| Crystal | Space group | Case | Method | Computed smallest direct gap [eV] | experimental value |
|---|---|---|---|---|---|
| α-UO3(10-10) surface | P-3m1 | 13.0 Å film | N12-SX | 3.709 | bulk UO3 (P21): band gap = 2.17 eV (experimental value quoted from Idriss) |
| cesium thallium arsenide (Cs2TlAs) | Amm2 | - | DFT (r2SCAN) | 0.471 | - |
| ordered In0.5Ga0.5P0.5Sb0.5(11-20) surface | P3m1 | 4.2 Å film | PBEsol+D3(BJ) | 1.474 | - |
| Si | P21/m | (010) surface, 11.5 Å film, hydrogen-capped | HISS | 2.346 | bulk Si (phase not stated): smallest direct gap = 3.4 eV (4.2 K, at Γ point) |
| Cs2AsF5(100) surface | I4mm | 13.2 Å film | DFT (r2SCAN) | 5.210 | - |
| intermetallic Ti2Pd2GaBi | I-42d | - | r2SCAN+D3(BJ) | 0.536 | - |
| radium silver tin selenide (RaAg2SnSe4) | I222 | - | hybrid DFT (HSE06) | 1.566 | - |
| rubidium lutetium fluoride (Rb3LuF6) | C2/m | (010) facet, 6.6 Å film | hybrid DFT (HSE06) | 7.063 | - |
| SnGe2Te6 | C2/c | - | DFT (LDA) | 0.413 | - |
| AlP | P42/mnm | - | PBEsol+D3(BJ) | 1.826 | AlP (F-43m): smallest direct gap = 3.6 eV (298 K, at zone centre) |
| Cd3S2Te | Imm2 | (100) surface, 6.4 Å film | hybrid DFT (HSE06) | 2.516 | - |
| ordered MoSe0.5Te1.5 | C2/m | - | rMS-RPBEl | 1.038 | - |
| 3R-WS2 | - | 2D form, 3 layers | HSEsol | 2.195 | bulk WS2 (3R, R3m): smallest direct gap = 2.06 eV (77 K, A exciton transition energy, exciton binding not added) |
| Na4UO5 | I4/m | (001) surface, 9.2 Å film | hybrid DFT (HSE06) | 3.913 | - |
| barium platinum telluride (BaPtTe) | P63/mmc | (11-20) facet, 9.2 Å film | hybrid DFT (HSE06) | 0.300 | - |
| beryllium zinc sulfide (BeZn3S4) | I-42m | (100) facet, 7.8 Å film | DFT (PBEsol) | 1.283 | - |